Simulation summary

1. cubic TaSrO3, neutral O vacancy: r2SCAN energy of a vacancy of the most electronegative element 5.86 eV, change of the net moment by a vacancy 0.00 μB
2. Sr3BaP2Br2 (space group Cm): r2SCAN volume 33 Å³/atom
3. IrSnSe (space group P21/c): PBE energy of formation -0.4 eV/atom
4. AlHfSc (space group P63/mmc): PBE density 6.77 g/cm³, energy above competing phases 49 meV/atom, cohesive energy 4.93 eV/atom, states at Fermi level 1.25 per eV per atom
5. Nb2BC (space group Cmcm): r2SCAN volume 12 Å³/atom
6. CoLiSe2 (space group I-42d): r2SCAN+rVV10 net moment 0.0 μB/atom
7. WC-type zirconium monosulfide (space group P-6m2): PBE energy of formation -1.7 eV/atom
8. SnAu2RaTe4 (space group I222): r2SCAN+rVV10 density 7.33 g/cm³, energy above competing phases 25 meV/atom, cohesive energy 3.44 eV/atom
9. sodium ferrite (space group P63/mmc): r2SCAN+U net moment 0.0 μB/atom; vs experimental value: NaFeO2 (R-3m): saturation moment per atom = 1.25 μB (in a saturating field, pulsed-field magnetization to 25 T)
10. AcNaCs2I6 (space group Pmc21): r2SCAN+rVV10 volume 46 Å³/atom
11. Sn3Pt2Ce3 (space group Cmcm): the free ion's multiplets free f ion's effective moment at 300 K 2.6 μB
12. VF2 (space group P-31m): r2SCAN+rVV10 (remark: the magnetic order is undecided) largest atomic moment 2.27 μB, magnetisation 0.33 T, lead of parallel spins over the best other order -61 meV per magnetic atom
13. lead cobalt tungstate (space group C2/m): r2SCAN+U density 9.78 g/cm³, energy above competing phases 19 meV/atom
14. epsilon-InNi, double counting: fixed, kelvin: 600: PBEsol+DMFT at 600 K with a fixed double counting magnetic ions' share of the states at the poorer edge of the gap by DMFT, taken as 0 if there is no gap or a wide band sets it 0.0 %
15. ZrSiP2N6 (space group C2/c): GLLB-SC calculated excess of the least direct gap over the band gap in GLLB-SC 0.00 eV
16. KBO4H4 (space group I41/a): r2SCAN+rVV10 volume 9 Å³/atom
17. Np2Tl2O7 (space group C2/m): r2SCAN density 8.48 g/cm³, cohesive energy 5.43 eV/atom
18. In2AgLiTe4 (space group I-42m): HSEsol calculated least direct gap 1.24 eV, density 5.50 g/cm³
19. WBaON2 (space group Pc): HSE06 calculated band gap 1.9 eV
20. MnBO3 (space group Pnma): PBE energy of formation -1.9 eV/atom
21. HgBaO2 (space group P63/mmc), start: r²SCAN: G0W0@r2SCAN least direct gap by G0W0 from r2SCAN 4.85 eV, excess of the least direct gap over the band gap by G0W0 from r2SCAN 0.35 eV
22. Na2PtHgBi2 (space group I-42d): r2SCAN volume 26 Å³/atom
23. beryllium monoxide (space group Fm-3m): HSE06 calculated least direct gap 10.64 eV; vs experimental value: BeO (P63mc): band gap = 10.6 eV
24. CaGe2Cl4 (space group R-3m): HSEsol net moment 0.0 μB/atom
25. BeIr3B2 (space group P63/mmc): r2SCAN energy of formation -0.3 eV/atom
26. Mg2Ni6B (space group Fm-3m): PBE energy of formation -0.3 eV/atom
27. rutile germanium(IV) oxide (space group P42/mnm): r2SCAN Debye mean of the sound speeds 5.33 km/s, highest sound speed in any direction 9.71 km/s, lowest sound speed in any direction 3.39 km/s, acoustic impedance of a polycrystal 52.9 MRayl, least lattice thermal conductivity at 300 K by Cahill's model 1.61 W/(m K)
28. V2Te2O7F2 (space group P-1): PBEsol strongest hopping in the frontier d bands 0.154 eV, spread of the frontier d orbitals' levels 0.00 eV, width of the frontier d band 0.56 eV, dimensions in which the strong hoppings join the ions 0.00
29. SnBaP2S6 (space group P21): HSE06 calculated band gap 3.4 eV
30. BiSr2 (space group I4/mmm): PBE volume 40 Å³/atom; vs experimental value: volume = 36.98 Å³/atom (diffraction)
31. BaPb2F6 (space group P321): PBE0 calculated band gap 5.3 eV
32. K2Pb2Se3 (space group I213): HSE06 calculated least direct gap 1.84 eV